| Crystal | Space group | Case | Functional | Remark | Result | measured |
|---|---|---|---|---|---|---|
| C3H5N3O8 | Cmc21 | at 4 GPa | r2SCAN+D4 | doubtful | electron band mass 6.35 mₑ | - |
| monoclinic C₇H₃F₂As | #11 | - | HSE06+D3(BJ) | - | calculated minimum direct energy gap 3.289 eV | - |
| C18H8N4O2 | C2/m | at 2 GPa | optB86b-vdW | - | directional harmonic mean hole mass ⟨1/mh*⟩⁻¹ 1.753 mₑ | - |
| MnFe2 | Fmmm | - | DFT (PBEsol) | - | first-shell Mn bond distance (max.) 2.411 Å | - |
| C3H5N9 | P-1 | +1% biaxial strain in the (001) plane | r2SCAN+D3(BJ) | - | strain energy 0.258 meV atom⁻¹; avg. in-plane stress (+ = tension) 0.454 GPa | - |
| C22H14N2O2S | C2/c | +0.8% biaxial strain in the (100) plane | PBE0-1/3 | - | calculated minimum direct energy gap 3.835 eV | - |
| CO2 | Pa-3 | - | DFT-LDA | doubtful | directional harmonic mean hole mass ⟨1/mh*⟩⁻¹ 3.510 mₑ | - |
| LuCu6O8 | Fm-3m | - | PBEsol+DMFT | - | largest persistent d-electron local moment in the paramagnet 0.554 μB; largest instantaneous d-shell magnetic moment 0.901 μB; quasiparticle mass enhancement 5.065 | - |
| orthorhombic ordered CdSe₀.₅Te₀.₅ | #31 | - | DFT (PBEsol) | - | bulk modulus B0 46 GPa | - |
| Mg3Al2S5Se | R3 | - | DFT (PBEsol) | - | electron band mass 0.29 mₑ | - |
| Sc2O3 | Pbca | +2.4% biaxial strain in the (100) plane | r2SCAN meta-GGA | - | calculated E_gap 4.4 eV | unstrained Sc2O3 (cubic, Ia-3): band gap 6.0 eV |
| cubic Sr₂CdSeO₆ | #225 | - | SevenNet-0 (machine-learned potential) | - | E_f -1.7 eV per atom | - |
| L12 Fe₃Ga | #221 | +1% uniaxial strain along [110] | DFT-LDA | - | density of states within about 0.2 eV of the Fermi energy 0.613 states/eV per atom; average Fermi velocity 2.497 10⁵ m/s; spin polarization P close to the Fermi level -6.56 %; largest on-site spin moment 2.255 μB | unstrained Fe3Ga (Fm-3m): ordered moment 2.5 μB (for Fe) |
| orthorhombic Mo₂W₂PdPt₇ | #25 | +0.75% biaxial strain in the (001) plane | r2SCAN meta-GGA | - | first-shell Pt bond distance (max.) 2.833 Å; out-of-plane strain ε⊥ for the (001) orientation -0.502 % | - |
| MgCoGaO4 | Imma | - | r2SCAN meta-GGA | - | directional harmonic mean hole mass ⟨1/mh*⟩⁻¹ 2.742 mₑ; median of the energy distribution of optical transitions 5.869 eV | - |
| rhombohedral GaAl₂B₂Sb₅ | #160 | - | PBEsol+D3(BJ) | - | calculated E_gap 0.0 eV | - |
| monoclinic HfTi₂Se₆ | #12 | - | HSE06+D3(BJ) | doubtful: it includes the strain energy of another functional's geometry | E_f -1.3 eV per atom | - |
| La5SbBi4 | I4/m | +1% uniaxial strain along [001] | r2SCAN meta-GGA | - | density of states within about 0.2 eV of the Fermi energy 0.073 states/eV per atom; strain energy 1.313 meV atom⁻¹; stress along the uniaxial loading direction (positive for tension) 1.125 GPa | - |
| rock-salt InSe | Fm-3m | - | rev-vdW-DF2 | - | calculated E_gap 0.0 eV | InSe (phase not stated): band gap 1.2 eV |
| orthorhombic Pd₃Ag₂Sn | #65 | - | OFR2 | - | density of states within about 0.2 eV of the Fermi energy 0.278 states/eV per atom | - |
| hexagonal InPbSb | #186 | -1.5% biaxial strain in the (0001) plane | r2SCAN meta-GGA | - | atomic volume 31 A^3/atom | - |
| cubic Rb₂LiNiF₆ | #225 | no spin | DFT-LDA | - | atomic volume 12 A^3/atom | - |
| cubic CuSi₂ | #225 | - | HSE06 hybrid DFT | - | density of states within about 0.2 eV of the Fermi energy 0.299 states/eV per atom; average Fermi velocity 12.90 10⁵ m/s | - |
| orthorhombic Y₄GeBiSe₂ | #74 | - | r2SCAN meta-GGA | - | first-shell Se bond distance (max.) 3.077 Å | - |